Simulation summary

crystal  space group  case  functional  remark  ω_max(Γ) [cm^-1]  lab value
AgO₄I  I4̄2m  -0.5% biaxial strain in the (001) plane  MACE-MPA-0+D3(BJ) (machine-learned potential)  doubtful: it relaxed to a cell whose proportions differ from the given one's by over 8%; without LO-TO splitting  745  -
germania  I4₁/amd  -  MACE-MPA-0 (machine-learned potential)  without LO-TO splitting  746  GeO2 (rutile, P42/mnm): highest zone-centre phonon 870 cm⁻¹ (single crystal, B2g, Raman)
CaPb₃Se₂S₂  P4/mmm  -  DFT (PBEsol)  without LO-TO splitting  175  -
RuSi2  Fm-3m  -  DFT (PBE)  without LO-TO splitting  249  -
ordered AlP₀.₂₅As₀.₅Sb₀.₂₅  Pmm2  -  DFT (PBEsol)  without LO-TO splitting  413  -
Al2S3  Cc  on the lattice of Ga2S3  DFT (PBEsol)  without LO-TO splitting  497  -
proustite silver thioarsenite  -  -  DFT (PBEsol)  without LO-TO splitting  356  highest zone-centre phonon 364 cm⁻¹ (powder, 77 K, infrared absorption)
ordered MgS₀.₅Se₀.₅  R3̄m  +2.4% biaxial strain in the (11-20) plane  DFT (LDA)  without LO-TO splitting  341  -
GeSi5  P2/m  at 1 GPa  Tersoff (force field)  without LO-TO splitting  537  -
AsAlN₂  P3m1  -  PET-OMat-S (machine-learned potential)  without LO-TO splitting  843  -
trigonal selenium  -  -  PET-OMAD-S (machine-learned potential)  doubtful: it relaxed to a cell whose proportions differ from the given one's by over 8%; without LO-TO splitting  197  highest zone-centre phonon 237 cm⁻¹ (trigonal, A1 Raman)
ordered Hf₂ZrSi₀.₅Ge₀.₅O₈  P4̄m2  -  PET-OMat-S (machine-learned potential)  without LO-TO splitting  941  -
Sr₂ScNbO₆  P4/mmm  -  MACE-MPA-0 (machine-learned potential)  without LO-TO splitting  759  -
B2 TiAl  Pm-3m  -  PBEsol+U  without LO-TO splitting  323  -
antimony triiodide  P6₃  -  DFT (LDA)  doubtful; without LO-TO splitting  139  SbI3 (R-3): highest zone-centre phonon 177 cm⁻¹ (powder, Au mode, dispersed in Nujol, infrared absorption)
ReSSe  P6₃mc  -  optB88-vdW  without LO-TO splitting  349  -
delta′-niobium mononitride  P6₃/mmc  +3% uniaxial strain along [0001]  MACE-MPA-0 (machine-learned potential)  without LO-TO splitting  571  -
ordered In₀.₅Al₁.₅O₃  R3  -  MACE-MPA-0 (machine-learned potential)  without LO-TO splitting  692  -
CsInHf₂O₆  P4/mmm  at 9 GPa  DFT (PBE)  without LO-TO splitting  888  -
KAgWCl₆  F4̄3m  -  SevenNet-0 (machine-learned potential)  without LO-TO splitting  332  -
ScBi3O6  R3  -  MACE-MPA-0+D3(BJ) (machine-learned potential)  without LO-TO splitting  552  -
TiMo  Cmmm  -  DFT (PBEsol)  without LO-TO splitting  236  -
Fe₅Co₂Pd₃  P4/mmm  -  EAM (force field)  without LO-TO splitting  284  -
ordered Zn₀.₅Hg₀.₅S  P4̄m2  +1.5% uniaxial strain along [100], other dimensions held  Stillinger-Weber (force field)  without LO-TO splitting  433  -